lisiguangite (BiCuPtS₃) was studied in r2SCAN meta-GGA, where its net moment equals 0.00 μB/atom.
As measured, CrTaO4 (alloy, P42/mnm) has a shear modulus of 107 GPa and a Young's modulus of 268 GPa. Within r2SCAN meta-GGA, chromium(III) tantalate (CrTaO₄) in I4₁md, No. 109 is found to have a shear modulus of 115 GPa and a Young's modulus of 296 GPa.
stannite CuZn₂GaSe₄ was studied in r2SCAN meta-GGA, where its volume equals 22.3 Å³/atom.
Lu₂GeO₅ in C2/c, No. 15 was studied in r2SCAN meta-GGA, where its bulk modulus equals 88 GPa.